Computed values

r2SCAN meta-GGA predicts that aluminum fluoride (AlF3) (Pm-3m) has a net magnetic moment of 0.00 μB/atom.
r2SCAN+rVV10 gives Al1 Eu1 F6 Li1 (F-43m) a formation energy of -3.82 eV/atom.
r2SCAN meta-GGA gives As4 Ce1 Zr1 (P21/m) a net magnetic moment of 0.00 μB/atom.
r2SCAN+U gives Li6 Mn7 O16 (C2/m) a formation energy of -2.02 eV/atom.
r2SCAN meta-GGA predicts that Ba2 H2 Pt1 (I4/mmm) has a volume of 23.0 Å³/atom.
r2SCAN+U gives yttrium chromate(VI) (Y2Cr3O12) (R32) a density of 2.61 g/cm³ and an energy above competing phases of 36 meV/atom.
HSE06 hybrid DFT gives Lu2 O6 W1 (P2/c) a net magnetic moment of 0.00 μB/atom.
DD-r2SCANH with spin-orbit coupling predicts that Au1 O2 Rb1 (Cmcm) has a calculated band gap of 4.80 eV.
HSE06 hybrid DFT gives Cl4 Cu2 Zn1 (I-4) a calculated least direct gap of 3.18 eV.
r2SCAN meta-GGA gives B12 Fe4 Y1 (Immm) a largest atomic moment of 1.90 μB, a magnetisation of 0.00 T, a size of the spin polarisation at Fermi level of 0.0 % and a lead of parallel spins over the best other order of -59 meV per magnetic atom.
r2SCAN+U predicts that BeCr2F7 (C2/c) has a calculated least direct gap of 2.18 eV.
r2SCAN meta-GGA gives Au3 Mn2 (I4/mmm) a volume of 16.7 Å³/atom.
r2SCAN+rVV10 gives Br2 Cs2 I4 Pd1 (I4/mmm) a formation energy of -1.02 eV/atom.
DFT (PBE) gives K4OBr2 (I4/mmm) a formation energy of -1.46 eV/atom.
r2SCAN meta-GGA gives B1 rubidium bromide a volume of 41.5 Å³/atom. In experiments on it, the volume is 40.65 Å³/atom (diffraction).
r2SCAN+U gives Bi1 Fe1 O6 Sr2 (R3) (remark: the magnetic order is undecided) a net magnetic moment of 0.40 μB/atom.
r2SCAN meta-GGA predicts that Ti5W3B4N4 (Pmm2) has a formation energy of -1.24 eV/atom.
r2SCAN meta-GGA gives Ra2PbO4 (C2/m) a formation energy of -2.03 eV/atom.
HSE06 hybrid DFT gives Li1 N1 Sn1 (P63mc) a calculated least direct gap of 2.35 eV.
r2SCAN meta-GGA predicts that Hf3 N1 Zr5 (P3m1) has a density of 8.86 g/cm³, an energy above competing phases of 19 meV/atom, a cohesive energy of 6.28 eV/atom and a states at Fermi level of 0.58 per eV per atom.
DFT (PBE) gives Y5Mn2O12 (C2/m) a density of 5.11 g/cm³, an energy above competing phases of -10 meV/atom, a cohesive energy of 6.43 eV/atom and a states at Fermi level of 0.42 per eV per atom.
r2SCAN+D4 gives mercury(II) bromide iodide (HgIBr) (P213) a formation energy of -0.40 eV/atom.
HSE06 hybrid DFT predicts that Mg3 N4 W1 (Cmcm) has a calculated least direct gap of 4.22 eV.
r2SCAN+rVV10 gives Cu1 O2 Sr1 (Cmcm) a largest atomic moment of 0.50 μB, a magnetisation of 0.00 T and a lead of parallel spins over the best other order of -87 meV per magnetic atom.
r2SCANh predicts that iron(II,III) oxide (Fe3O4) (Imma) has a volume of 10.6 Å³/atom. Experiment gives Fe3O4 (Fd-3m) a volume of 10.54 Å³/atom (12 K, diffraction).
r2SCAN meta-GGA predicts that Cu1 Mg2 Mn3 O8 (C2/m) has a density of 4.57 g/cm³, an energy above competing phases of 81 meV/atom and a cohesive energy of 4.94 eV/atom.
r2SCAN meta-GGA gives the Hf1 P1 Zr1(0001) surface (P63mc) a surface energy of 1.88 J/m2.
HSEsol predicts that BaCaMgTe3 (Cmcm) has a volume of 33.5 Å³/atom.
r2SCAN meta-GGA gives Ga1 O6 W1 Y1 (P312) a formation energy of -2.71 eV/atom.
PBE0 gives CuFe2Sn2O6(OH)4 (P21/c) a largest atomic moment of 3.97 μB and a magnetisation of 0.00 T.
r2SCAN+rVV10 predicts that RbK3Pt2C4 (P21/m) has a formation energy of -0.13 eV/atom.
r2SCAN meta-GGA predicts that Fe1 P2 W1 (P63/mmc) has a formation energy of -0.41 eV/atom.